Formula & Symmetry & lab value & Method & Computed band gap [eV] \\
\hline
tetragonal perovskite RbCaF3 & - & RbCaF3 (Pm-3m): band gap = 10.9 eV & HSE06 hybrid DFT & 8.67 \\
ScCuH2 & P4/mmm & - & r2SCAN meta-GGA & 0.00 \\